DFT results

- Li₂SnWO₆ (R3, No. 146): PBEsol lattice constant a 5.139 Å, lattice constant c 13.70 Å
- CdSnPSb (R3m, No. 160), (112̄0) surface plane, 8.7 Å film: PBE+D3 ionization potential 5.0 eV
- AuLi₃ (Fm3̄m, No. 225), Pt_Au, 1 in 8: PBE lattice constant a 6.291 Å, mean distance from the doped site to its 8 nearest neighbours 2.672 Å, change in volume per atom -1.330 %
- TaNbVN₃ (P3m1, No. 156), Sb_Ta, 1 in 4: revTPSS (remark: doubtful: it includes the strain energy of another functional's geometry) substitution energy 5.4 eV
- HfSeTe (P-3m1): r2SCAN density of states within about 0.2 eV of the Fermi level 0.127 states/eV per atom
- ordered AlP₀.₂₅As₀.₂₅Sb₀.₅ (Cm, No. 8), (010) surface plane, 10.4 Å film: r2SCAN ionization potential 5.2 eV
- In₂AlSb₃ (P3m1, No. 156), (112̄0) surface plane, 4.5 Å film: LDA ionization potential 5.0 eV
- SrPtSi (P2₁3, No. 198): PET-MAD-S 1.6 (machine-learned potential) volume 23 Å³ per atom
- lonsdaleite (C) (P63/mmc), (0001) surface, 10.4 Å film, hydrogen-capped: PBEsol distance between the film's outermost nuclei other than H 8.809 Å, shortest distance between two atoms other than H 1.526 Å
- GeSb₂S₂Te₂ (R3m, No. 160), 2D sheet, 1 layer: rVV10 (remark: doubtful) electron affinity 5.6 eV
- germanium carbide, C_Ge⁰ in a sheet, 32-atom cell, Ge-rich: PET-OMat-S (machine-learned potential) defect formation energy -0.4 eV
- O3-NaTiO₂: PBE lattice constant a 2.995 Å, lattice constant c 16.63 Å [expt.: a = 3.037, c = 16.26 Å (powder XRD)]
- CdBe3SSe3 (R3m), neutral Cd vacancy, 32-atom cell, from the pure elements: PBEsol defect formation energy 2.7 eV
- D03 TaW₃, (110) surface plane, 9.0 Å film: PBEsol work function 4.8 eV
- α-germanium monotelluride (R3m, No. 160), (112̄0) surface plane, 10.4 Å film: optB88-vdW (remark: doubtful: it includes the strain energy of another functional's geometry) surface energy 0.4 J/m²
- TiNbSi₄ (F222, No. 22), (110) surface plane, 8.4 Å film: PBE calculated band gap 0.0 eV
- ordered InP₀.₂As₀.₈ (Cm, No. 8), Zn_In (site 1 of 5), 10% Zn: r2SCAN lattice constant a 14.07 Å, lattice constant b 4.242 Å, lattice constant c 10.44 Å, mean distance from the doped site to its 4 nearest neighbours 2.448 Å, change in volume per atom -2.681 %
- B₄P₃N (Pm3̄m, No. 221): r2SCAN calculated band gap 0.0 eV
- GaAl₂As₃ (P3m1, No. 156), Te_As (next to 1 Al and 3 Ga), 1 in 12: r2SCAN lattice constant a 4.057 Å, lattice constant c 9.875 Å, mean distance from the doped site to its 4 nearest neighbours 2.681 Å, change in volume per atom 2.768 %
- YScAlN₃ (P3m1, No. 156): PBEsol (remark: doubtful: the gap is so narrow that the bands may be inverted) hole mass (harmonic mean over directions) 0.419 m_e
- HfSnO4 (Pnc2), (010) surface, 9.8 Å film: vdW-DF-C09 (remark: doubtful: it includes the strain energy of another functional's geometry) surface energy 2.3 J/m²
- SnGe₂Se₂Te (P3m1, No. 156): PBE calculated band gap 0.4 eV
- Fe₂Co, (010) slab, about 8 Å thick ({110} on the underlying cubic axes): LDA work function 5.2 eV
- IrCo2Ni, (100) film, about 10 Å thick ({100} on the underlying tetragonal axes), with Al for the outermost Co: PBE density of states within about 0.2 eV of the Fermi level 1.328 states/eV per atom, spin polarisation near the Fermi level -29.56 %, largest spin moment on one atom 1.737 μB